| Crystal | Symmetry | Theory | Volume [Å³/atom] | measured |
|---|---|---|---|---|
| orthorhombic Sr<sub>3</sub>Au<sub>4</sub>Sb<sub>4</sub> (strontium gold antimonide) | No. 71 | r2SCAN+rVV10 | 27 | - |
| monoclinic C<sub>14</sub>H<sub>10</sub>CuO<sub>4</sub> | No. 14 | r2SCAN+rVV10 | 10 | - |
| Ba7Sr2Ag2 | Cm | r²SCAN | 55 | - |
| tetragonal ZrPd<sub>5</sub>Ge (zirconium palladium germanide) | No. 123 | r²SCAN | 16 | - |
| orthorhombic Ba<sub>2</sub>ZnN (barium zinc nitride) | No. 62 | r2SCAN+rVV10 | 29 | - |
| trigonal AcCrMoO<sub>6</sub> (actinium chromium molybdenum oxide) | No. 149 | r2SCAN+U | 14 | - |
| tetragonal Cs<sub>2</sub>CdSnF<sub>6</sub> (cesium cadmium tin fluoride) | No. 123 | r²SCAN | 20 | - |
| tetragonal Ca-U-Pd compound CaUPd<sub>6</sub> | No. 123 | r²SCAN | 17 | - |
| orthorhombic Ca-Pt-Ga compound CaPtGa | No. 62 | r²SCAN | 20 | volume = 20.14 Å³/atom (diffraction) |
| Zr2AsP | P63/mmc | r²SCAN | 19 | - |
| ErPt3Al5 | Pnma | r²SCAN | 17 | volume = 16.74 Å³/atom (293 K, diffraction) |
| tetragonal Y-Mg-Pd compound Y<sub>4</sub>Mg<sub>3</sub>Pd | No. 123 | r²SCAN | 26 | - |
| tavorite LiMn(PO<sub>4</sub>)(OH) | - | r2SCAN+U | 10 | - |
| Ba2In2Ga | C2/m | r²SCAN | 36 | - |
| Ba3GaSb3 | Cmce | r2SCAN+rVV10 | 38 | - |
| monoclinic Co-Ir-Bi compound CoIrBi<sub>6</sub> | No. 12 | r2SCAN+rVV10 | 27 | - |
| monoclinic Ag<sub>3</sub>TeSe<sub>2</sub> | No. 11 | r2SCAN+rVV10 | 24 | - |
| orthorhombic Y-Rh-Cu compound Y<sub>4</sub>RhCu<sub>3</sub> | No. 25 | r²SCAN | 21 | - |
| monoclinic Cu-Zn-Al compound Cu<sub>2</sub>Zn<sub>8</sub>Al | No. 12 | r²SCAN | 14 | - |
| rhombohedral Ba-Pt-Cu compound Ba<sub>3</sub>Pt<sub>7</sub>Cu<sub>2</sub> | No. 166 | r²SCAN | 20 | - |
| hexagonal Mg-Hf-Pt compound Mg<sub>2</sub>Hf<sub>3</sub>Pt<sub>3</sub> | No. 193 | r²SCAN | 18 | - |
| rhombohedral K<sub>3</sub>Cu<sub>3</sub>As<sub>2</sub> (potassium copper arsenide) | No. 166 | r²SCAN | 24 | - |
| rhombohedral LiIn<sub>2</sub>S<sub>3</sub>Br | No. 166 | r²SCAN | 23 | - |
| cubic Ba<sub>2</sub>TiRuO<sub>6</sub> (barium titanium ruthenium oxide) | No. 225 | r²SCAN | 13 | - |